Within MACE-MPA-0 (machine-learned potential), cubic TaFe4Hg in F-43m is found to have a longitudinal wave velocity of the polycrystalline aggregate of 5.133 km/s, a v_t (polycrystal) of 2.632 km/s and an elastic-constant Debye temperature T_D of 366.1 K. Pb7SnS8 in Fm-3m was studied in SOGGA, where its longitudinal wave velocity of the polycrystalline aggregate equals 3.723 km/s, its v_t (polycrystal) equals 2.074 km/s and its elastic-constant Debye temperature T_D equals 234.9 K. ZnCu7 in Fm-3m was studied in MACE-MPA-0 (machine-learned potential), where its longitudinal wave velocity of the polycrystalline aggregate equals 4.590 km/s, its v_t (polycrystal) equals 2.242 km/s and its elastic-constant Debye temperature T_D equals 325.2 K. Within MACE-MPA-0 (machine-learned potential), Co7Cu in Fm-3m is found to have a longitudinal wave velocity of the polycrystalline aggregate of 6.079 km/s, a v_t (polycrystal) of 3.282 km/s and an elastic-constant Debye temperature T_D of 489.7 K. cubic Pd7Sn in Fm-3m was studied in MACE-MPA-0 (machine-learned potential), where its longitudinal wave velocity of the polycrystalline aggregate equals 4.259 km/s, its v_t (polycrystal) equals 1.978 km/s and its elastic-constant Debye temperature T_D equals 262.8 K. Within PET-MAD-S 1.6+D3(BJ) (machine-learned potential), cubic KBaSb in F-43m is found to have a longitudinal wave velocity of the polycrystalline aggregate of 3.134 km/s, a v_t (polycrystal) of 1.749 km/s and an elastic-constant Debye temperature T_D of 162.4 K. cubic TiTaFeNi in F-43m was studied in MACE-MPA-0 (machine-learned potential), where its longitudinal wave velocity of the polycrystalline aggregate equals 4.724 km/s, its v_t (polycrystal) equals 1.992 km/s and its elastic-constant Debye temperature T_D equals 278.7 K. Within DFT-PBEsol, orthorhombic Au3PSe4 in Pmn2_1 (remark: doubtful) is found to have a longitudinal wave velocity of the polycrystalline aggregate of 2.753 km/s, a v_t (polycrystal) of 1.118 km/s and an elastic-constant Debye temperature T_D of 131.9 K. In experiments on CoAl (Pm-3m), the Debye temperature is 630 K (calorimetric, adiabatic low-temperature calorimetry). B2 CoAl was studied in PET-OMat-S (machine-learned potential), where its longitudinal wave velocity of the polycrystalline aggregate equals 7.117 km/s, its v_t (polycrystal) equals 4.067 km/s and its elastic-constant Debye temperature T_D equals 594.5 K. orthorhombic FeCo2PtNi4 in Pmmm was studied in DFT-PBEsol, where its longitudinal wave velocity of the polycrystalline aggregate equals 5.795 km/s, its v_t (polycrystal) equals 3.124 km/s and its elastic-constant Debye temperature T_D equals 464.7 K. Within PET-OMAD-S (machine-learned potential), cubic Sc2PdCu in Fm-3m is found to have a longitudinal wave velocity of the polycrystalline aggregate of 4.981 km/s, a v_t (polycrystal) of 2.524 km/s and an elastic-constant Debye temperature T_D of 327.5 K. SrMoS3 in Pm-3m was studied in PET-MAD-S 1.6 (machine-learned potential), where its longitudinal wave velocity of the polycrystalline aggregate equals 5.287 km/s, its v_t (polycrystal) equals 2.446 km/s and its elastic-constant Debye temperature T_D equals 295.9 K. Within DFT-r2SCAN, cubic Y3SnN in Pm-3m is found to have a longitudinal wave velocity of the polycrystalline aggregate of 5.500 km/s, a v_t (polycrystal) of 3.284 km/s and an elastic-constant Debye temperature T_D of 386.3 K. Within DFT-HSE06, orthorhombic Fe4Pt3Ni in Pmmm is found to have a longitudinal wave velocity of the polycrystalline aggregate of 4.441 km/s, a v_t (polycrystal) of 2.143 km/s and an elastic-constant Debye temperature T_D of 299.7 K. cubic NbCoCu4 in F-43m (with the lattice vectors of NbIrCu4) was studied in PET-OMat-S (machine-learned potential), where its longitudinal wave velocity of the polycrystalline aggregate equals 5.021 km/s, its v_t (polycrystal) equals 2.513 km/s and its elastic-constant Debye temperature T_D equals 357.3 K. In the lab, Cu (Fm-3m) shows a longitudinal speed of sound of 4.76 km/s (293 K, ultrasonic), a transverse speed of sound of 2320 m/s, or 2.32 km/s (A1 (fcc)) and a Debye temperature of 310 K (fcc, 298 K). Cu in Fm-3m was studied in SevenNet-l3i5 (machine-learned potential), where its longitudinal wave velocity of the polycrystalline aggregate equals 4.833 km/s, its v_t (polycrystal) equals 2.121 km/s and its elastic-constant Debye temperature T_D equals 313.2 K.